Simulation summary

Compound  Symmetry  Theory  Remark  Atomic volume [A^3/atom]  observed
H9 Li1 Mg2 Ni3  P-3m1  DFT-PBEsol  -  7  -
MgBeSi2As4  I-4  DFT-HSE06  -  21  -
Nb11 Ta1  Immm  DFT-PBEsol  -  18  -
Al6 Co2 Ni2 Rh1 Ru1  Pmm2  HISS  doubtful  12  -
wurtzite CdO  -  DFT-r2SCAN  -  16  CdO (Fm-3m): volume = 12.94 Å³/atom (diffraction)
Gd1 P5  P21/m  DFT-r2SCAN  -  21  volume = 20.33 Å³/atom (diffraction)
YRu2AsP  Fmm2  HISS+SOC  -  16  -
Ag1 As1 Cu2 S4  C2  PET-MAD-S 1.6 (machine-learned potential)  -  20  -
Al3 Pt2 Sr2  C2/m  PET-MAD-S 1.6 (machine-learned potential)  -  22  -
ordered Zr2.5Ti0.5TaN  I4/mmm  SevenNet-l3i5 (machine-learned potential)  -  18  -
Mn1 Ni3 Rh3 Ta1  Amm2  DFT-r2SCAN  -  13  -
As1 Hf3 P1  Cmcm  HISS  -  19  -